Computed values

LDA run on tungsten molybdenum selenide (W₂MoSe₆) (space group P6̄m2), at 0.5 GPa finished: calculated minimum direct energy gap = 1.282 eV
HSE06 run on C12H30I4N2 (space group C2/m), at 1.5 GPa finished: calculated minimum direct energy gap = 2.880 eV
HSE06 run on tin lead oxide (Sn₃Pb₅O₈) (space group I4mm) finished: calculated minimum direct energy gap = 1.477 eV, reciprocal of the direction-averaged inverse hole effective mass = 1.473 m_0, median energy of optical excitations = 5.440 eV
HSE06 run on PbHfSiO5 (space group C2/c) finished: calculated minimum direct energy gap = 4.889 eV, reciprocal of the direction-averaged inverse hole effective mass = 1.123 m_0
HSE06 run on BaAg₂SiSe₂Te₂ (space group Fmm2), +3% uniaxial strain along [001] finished: calculated minimum direct energy gap = 1.578 eV, strain-induced change in total energy = 1.617 meV/atom, longitudinal stress in uniaxial tension (+) or compression (−) = 0.571 GPa
DD-r²SCANH run on Ag3CuS2 (space group I41/a), +1.6% biaxial strain in the (001) plane, other dimensions held finished: calculated minimum direct energy gap = 1.994 eV, median energy of optical excitations = 4.934 eV [measured: Ag3CuS2 (I41/amd): optical gap = 1.05 eV (at room temperature, by diffuse reflectance, on a powder)]
rVV10 run on carbon tetrafluoride phase II, at 6 GPa finished: calculated minimum direct energy gap = 9.771 eV
TASK run on Al5N3As2 (space group C2) finished: calculated minimum direct energy gap = 2.094 eV
WC run on lead iodide (space group Pnma) finished: calculated minimum direct energy gap = 2.333 eV [measured: PbI2 (hexagonal, P-3m1): band gap = 2.3 eV (300 K, direct)]
DD-r²SCANH run on nitrogen (space group P6₃/mmc), +1% biaxial strain in the (0001) plane finished: calculated minimum direct energy gap = 14.67 eV [measured: N2 (Pa-3): optical gap = 8.5 eV (film, 6 K, VUV absorption)]
CAM-B3LYP run on KNaSrCaCl₆ (space group R3) finished: calculated minimum direct energy gap = 9.577 eV
LAK run on Ag₂CuPO₄ (space group P1), -1.6% uniaxial strain along [001] finished: calculated minimum direct energy gap = 1.245 eV